Calculated properties

crystal  symmetry  theory  volume [Å³/atom]  lab value
Mg2TiO4  No. 55  r2SCAN  10.2  -
C4H22Cl3NdO10  No. 2  r2SCAN+rVV10  9.3  volume 9.65 Å³/atom (293 K, diffraction)
Ba2Ca3Au2  No. 12  r2SCAN  37.0  -
AgCu2F8  P21/c  r2SCAN  12.4  -
Ba5Sb  No. 12  r2SCAN  57.8  -
ordered Hf0.25Ti0.75  No. 194  r2SCAN  18.6  -
LaPd2Ge3  No. 139  r2SCAN  19.8  -
Sr2Pb2HoCu3O8  No. 123  r2SCAN+U  14.3  -
Rb2Nb3F9  C2/m  r2SCAN  17.6  -
ScNi6In6  No. 71  r2SCAN  16.0  -
N2S3O2  No. 15  r2SCAN+rVV10  16.6  -
BaNi  No. 63  r2SCAN  33.5  -